DFT results

According to r2SCAN+D4, AsP (#164) (at 6 gigapascals) has a calculated energy gap of 0.0 eV. Measurements on P0.5As0.5 (alloy, Cmce) at ambient pressure find a band gap of 0.26 eV (absorption edge from polarised infrared reflection). According to PET-OMat-S (machine-learned potential), Zr2GaC (#160) has a bulk modulus of 114 GPa. At the HSE06 level, Fr2KAsH2F4 (#139) (remark: doubtful) shows an electron band mass of 0.79 m_0. According to SevenNet-0 (machine-learned potential), ordered Sr0.5Ca0.5Al2PtPb (#38) (remark: doubtful: it relaxed to a cell whose proportions differ from the given one's by over 8%) has an E_form of -0.6 eV per atom. According to PET-OMAD-S (machine-learned potential), In2Ga5Sb7 (#160) has a Hill-averaged shear modulus GH of 23.32 GPa, a VRH-averaged elastic modulus E of 59.66 GPa, a second-order elastic constant C11 of 80.59 GPa, a second-order elastic constant C12 of 28.56 GPa, a second-order elastic constant C13 of 24.35 GPa and a second-order elastic constant C33 of 89.47 GPa. According to r2SCAN+D3(BJ), AuBiOSe (P4/nmm) (on the lattice of AgBiOSe) (remark: without LO-TO splitting) has a top zone-centre optical mode of 401 cm⁻¹. According to r2SCAN, V3PdAu (#42) has a volume of 14 Å³/atom. At the r2SCAN+D3(BJ) level, HfTi2Se6 (#148) shows a lowest optical phonon frequency at Γ (imaginary shown as negative) of 68.46 cm⁻¹.